face-centered cubic iridium, +0.8% biaxial strain in the (111) plane; DFT-HSE06; theoretical band gap: 0.00 eV [measured: unstrained Ir (Fm-3m): band gap = 0 eV (a metal, no gap)]
tetragonal AuCs3Br2 (I4/mmm), on the lattice of Cs3AuI2; DFT-HSE06; theoretical minimum vertical band gap: 3.397 eV
In2CO (I-42d); HISS; average volume per atom: 15.9 Å3/atom
cubic PdCs2H6 (Fm-3m); DFT-PBEsol (remark: without LO-TO splitting); highest optical phonon frequency at Γ: 1946 cm-1
orthorhombic VNb3CN2 (Immm); MACE-MPA-0 (machine-learned potential); G_VRH: 117.2 GPa; polycrystalline Young's modulus (Hill): 307.0 GPa; Poisson's ratio (Voigt–Reuss–Hill average): 0.310; longitudinal wave velocity of the polycrystalline aggregate: 7.520 km/s; polycrystalline shear wave velocity: 3.949 km/s; Debye characteristic temperature from elastic data: 579.7 K
CuAl2-type Ta2Ni (I4/mcm), +1.5% biaxial strain in the (001) plane; DFT-HSE06; lowest ω_opt(Γ) (< 0 if imaginary): 56.12 cm-1
orthorhombic molybdenum diphosphide (Cmc21), -1.5% uniaxial strain along [100]; DFT-HSE06; theoretical band gap: 0.00 eV [measured: unstrained MoP2 (orthorhombic Cmc21): band gap = 0 eV (metallic, no gap)]
tetragonal CdKF2Br (P4/mmm); r2SCANh; theoretical minimum vertical band gap: 4.820 eV
monoclinic AgSbS (C2/m); DFT-PBEsol (remark: without LO-TO splitting); highest optical phonon frequency at Γ: 258 cm-1
monoclinic TiZr2Cu3N6 (C2/m); TASK; density of states within about 0.4 eV of the Fermi energy: 0.595 states/eV per atom
monoclinic AuNaS2 (C2/m); vdW-DF; theoretical band gap: 0.27 eV
orthorhombic AlB2N3 (Imm2); DFT-PBEsol; polycrystalline shear wave velocity: 7.912 km/s; Debye characteristic temperature from elastic data: 1345 K
tetragonal GaCdZr4 (I422), +1% uniaxial strain along [110]; HSEsol+SOC; density of states within about 0.2 eV of the Fermi energy: 0.561 states/eV per atom; energy difference ΔE with respect to the unstrained lattice: 0.918 meV/atom; tension-positive uniaxial stress: 1.408 GPa
trigonal Zr2HfS2Se4 (P3m1), -0.75% biaxial strain in the (0001) plane; PBE0; theoretical band gap: 1.50 eV
hexagonal indium(I) chloride (P63/mmc); vdW-DF3-opt1; average volume per atom: 38.1 Å3/atom [measured: InCl (P213): volume = 29.56 Å³/atom (diffraction)]
tetragonal MnFr2I2Cl4 (I4/mmm), -0.5% biaxial strain in the (001) plane; DFT-PBEsol; average volume per atom: 32.2 Å3/atom